First-principles data

Crystal, Space group, Theory, Calculated band gap [eV], observed
Ag₂ZnSiTe₄, I4̄, an optimally tuned hybrid with spin-orbit coupling, 1.6, -
Mg₈Al₁₆Ge₈PN₃₁, Cm, r²SCANh, 3.5, -
InGa3Se4, P63mc, hybrid DFT (HSE06), 1.7, -
Ba₂ZnTeO₆, Fm3̄m, hybrid DFT (HSE06), 2.7, "Ba2ZnTeO6 (12-layer polytype, R-3m): band gap 3.52 eV (powder, UV-visible absorption)"